First-principles data

When ScTlSe2 (space group R-3m) (-3.6% uniaxial strain along [0001]) is calculated with DFT-PBEsol, the lattice parameter a is 3.948 Å, the unit-cell edge length c is 21.94 Å, the mass density is 6.851 g cm⁻³, the mean distance to the closest neighbouring atom is 2.822 Å, the minimum distance from Tl to its nearest neighbors is 3.164 Å and the longest Tl bond length in the first coordination shell is 3.164 Å. In experiments on unstrained ScTlSe2 (R-3m), a = 3.937, c = 23.194 Å (powder).
When La4HfZr2O12 (space group R-3) (+1% uniaxial strain along [11-20]) is calculated with DFT-PBEsol, the lattice parameter a is 5.791 Å, the unit-cell edge length c is 26.27 Å, the mass density is 7.189 g cm⁻³, the mean distance to the closest neighbouring atom is 2.133 Å, the minimum distance from O to its nearest neighbors is 2.044 Å and the longest O bond length in the first coordination shell is 2.439 Å.
We ran PBE+D3(BJ) on WMoS2Se2 (space group P-6m2) and found that its lattice parameter a is 3.213 Å, its unit-cell edge length c is 12.40 Å, its mass density is 7.520 g cm⁻³, its mean distance to the closest neighbouring atom is 2.469 Å, its minimum distance from S to its nearest neighbors is 2.414 Å and its longest S bond length in the first coordination shell is 2.414 Å.
When TaW (space group Cmmm) is calculated with DFT (r2SCAN), the lattice parameter a is 3.228 Å, the lattice constant b is 4.615 Å, the unit-cell edge length c is 4.525 Å, the mass density is 17.97 g cm⁻³, the mean distance to the closest neighbouring atom is 2.779 Å and the minimum distance from W to its nearest neighbors is 2.779 Å.
When CuBe4P3 (space group P-6m2) (at 1 GPa) is calculated with DFT-PBEsol, the lattice parameter a is 3.891 Å, the unit-cell edge length c is 7.553 Å, the mass density is 3.228 g cm⁻³, the mean distance to the closest neighbouring atom is 2.279 Å and the mean distance between the Be site and its first-shell neighbors is 2.415 Å.
We ran DFT-PBEsol on a sheet of WMoS4 (-1% uniaxial strain along a shortest lattice vector) and found that its lattice parameter a is 3.112 Å, its lattice constant b is 5.458 Å, its mean distance to the closest neighbouring atom is 2.390 Å, its thickness t measured between outermost atomic centres is 3.135 Å, its minimum distance from Mo to its nearest neighbors is 2.388 Å and its longest Mo bond length in the first coordination shell is 2.401 Å.
When W4SSe7 (space group P3m1) (-1% uniaxial strain along [11-20]) is calculated with PBE+D3(BJ), the lattice parameter a is 3.260 Å, the unit-cell edge length c is 25.46 Å, the mass density is 9.412 g cm⁻³, the mean distance to the closest neighbouring atom is 2.510 Å, the minimum distance from Se to its nearest neighbors is 2.528 Å and the longest Se bond length in the first coordination shell is 2.543 Å.
We ran DFT (r2SCAN) on Ga3PAs2 (space group Imm2) and found that its lattice parameter a is 3.955 Å, its lattice constant b is 11.86 Å, its unit-cell edge length c is 5.592 Å, its mass density is 4.937 g cm⁻³ and its mean distance to the closest neighbouring atom is 2.393 Å.